Crystal	Space group	System	Method	Remark	Result	experiment
CsTlCu2Br4	I222	-	r²SCAN	-	V/N 34.8 Å³/atom	-
CoPt$_3$Al$_{12}$	P4/mmm	(001) plane strained biaxially by -1.5%	WC	-	DOS within ~0.4 eV of E$_F$ 0.403 states/eV per atom	-
CdBiAsO$_5$	P-1	(001) plane strained biaxially by -3%	r²SCAN	-	V/N 14.0 Å³/atom	-
Pb$_3$HgSe$_4$	P1	-	MS-PBEl	doubtful: it includes the strain energy of another functional's geometry	formation energy per atom -0.38 eV/atom	-
Nb4TiC5	R-3m	-	r²SCAN	-	DOS within ~0.2 eV of E$_F$ 0.293 states/eV per atom	-
Hf$_2$RuNiBi$_2$	I-42d	-	SevenNet-0 (machine-learned potential)	without LO-TO splitting	highest phonon wavenumber at q = 0 (without LO–TO splitting) 188 cm⁻¹	-
MgC$_2$	P4$_2$/mnm	-	HLE17	-	m$_e$* 0.50 m_e	-
KHCl$_2$	P2$_1$/m	-	RPA@r2SCAN	-	formation energy per atom -1.38 eV/atom	-
Pd8Sn3	C2/m	+3% uniaxial strain along [100]	r2SCAN+D3(BJ)-ATM	-	theoretical band gap E$_g$ 0.00 eV	-
KNaTa$_2$O$_6$	Amm2	-	SevenNet-0 (machine-learned potential)	-	V/N 12.9 Å³/atom	-
SnSb2Te4	R-3m	-	evGW0@r2SCAN	-	theoretical band gap E$_g$ 0.40 eV	-
TiSi2-type TiGe$_2$	-	(010) plane strained biaxially by -0.5%	rVV10+SOC	-	DOS within ~0.2 eV of E$_F$ 0.384 states/eV per atom; E(ε) − E(0) 0.816 meV atom⁻¹; average in-plane stress (tensile positive) -1.577 GPa	-
Pb$_2$TiO$_3$F$_2$	P4/nmm	-	PBEsol	doubtful: two programs disagree under PBEsol	m$_h$* (harmonic average over directions) 1.466 m_e	-
LuI$_3$	P6$_3$/m	+5.4% [0001]/[11-20] shear strain	v2-sregTM	-	theoretical minimum direct band gap 2.527 eV	unstrained LuI3 (R-3): band gap = 4.2 eV
BaAg$_2$	Cmmm	-	HISS	-	transverse sound velocity v$_t$ of the polycrystalline aggregate 1.491 km s⁻¹; elastic Debye temperature θ$_D$ 157.9 K	-
B2 VRu	-	at a pressure of 8 GPa	BLYP	-	DOS within ~0.2 eV of E$_F$ 1.839 states/eV per atom; mean Fermi velocity ⟨v$_F$⟩ 2.863 10⁵ m/s	-
CeNi	Pm-3m	-	MACE-MPA-0 (machine-learned potential)	-	VRH shear modulus G 14.95 GPa; polycrystalline Young's modulus (Hill) 41.98 GPa; energy difference ΔE with respect to the Cmcm phase 81.32 meV atom⁻¹; Poisson's ratio from the Hill-averaged bulk and shear moduli 0.404; aggregate compressional wave velocity V$_P$ 3.327 km s⁻¹; transverse sound velocity v$_t$ of the polycrystalline aggregate 1.335 km s⁻¹	-
Sc3Au4	I4/mmm	-	r²SCAN	-	elastic stiffness c33 162.4 GPa; elastic stiffness c44 46.30 GPa; Poisson's ratio from the Hill-averaged bulk and shear moduli 0.323; aggregate compressional wave velocity V$_P$ 3.788 km s⁻¹; transverse sound velocity v$_t$ of the polycrystalline aggregate 1.938 km s⁻¹; elastic Debye temperature θ$_D$ 240.5 K	-
Mg$_6$Si$_2$NF	Fm-3m	(111) plane strained biaxially by -1.6%	TPSS	-	E(ε) − E(0) 3.973 meV atom⁻¹; average in-plane stress (tensile positive) -2.500 GPa	-
Rb$_2$GeBr$_3$Cl$_2$I	Cm	Cm-ordered, unlike-pair fraction 60%	rMGGAC	-	R(589 nm) 12.43 %; optical constant n at 589 nm 2.083; optical constant k at λ = 589 nm 0.101; optical constant n at 193 nm 2.101; optical constant k at λ = 193 nm 0.851	-
Sr2HfSnO6	Fm-3m	at 10 GPa	LAK	doubtful	m$_h$* (harmonic average over directions) 1.166 m_e	-
TaV5Rh2	P-4m2	-1% biaxial strain in the (001) plane	HSE06	-	theoretical band gap E$_g$ 0.00 eV	-
C$_{10}$H$_{16}$N$_2$O$_2$	P-1	at a pressure of 1 GPa	r2SCAN+D3(BJ)	doubtful	m$_e$* 2.03 m_e	-
Sr$_2$AgBi	Fm-3m	-	PET-OMAD-S (machine-learned potential)	-	formation energy per atom -0.63 eV/atom	-
C$_4$O$_2$Se$_4$	P2$_1$/c	(010) plane strained biaxially by +1.5%	r2SCAN+D3(BJ)	-	m$_h$* (harmonic average over directions) 3.274 m_e; E(ε) − E(0) 0.987 meV atom⁻¹; average in-plane stress (tensile positive) 0.521 GPa	-
Co$_2$P	Fm-3m	-	SevenNet-l3i5 (machine-learned potential)	-	V/N 11.6 Å³/atom	Co2P (Pnma): volume = 10.92 Å³/atom (diffraction)
TaCoRu	P6$_3$/mmc	-	HSE06	-	elastic Debye temperature θ$_D$ 429.3 K	-
BeMg$_2$Te$_2$Se	Cm	-	PBEsol	without LO-TO splitting	highest phonon wavenumber at q = 0 (without LO–TO splitting) 476 cm⁻¹	-
Cu2MnSiS3Se	Cm	at 7.5 GPa	PBEsol	-	maximum atom-resolved spin moment 4.006 μB	-
CoAu$_3$	I4/mmm	-	PBEsol+SOC	not the ground state	DOS within ~0.2 eV of E$_F$ 1.258 states/eV per atom; maximum atom-resolved spin moment 1.749 μB; largest orbital moment magnitude on any atom 0.096 μB	-
Zr$_2$TiCN$_2$	P3m1	+3.6% [0001]/[1-100] shear strain	PBEsol+DMFT	-	theoretical band gap E$_g$ 0.00 eV	-
Fe$_2$Ni$_3$Ge	P-3m1	-	PBEsol	doubtful: the cells may differ in a second way, such as a distortion that only some of them made, so their differences needn't come from the stated change	R(589 nm) 56.19 %; optical constant n at 589 nm 2.640; optical constant k at λ = 589 nm 3.295; optical constant n at 193 nm 1.703; optical constant k at λ = 193 nm 2.138	-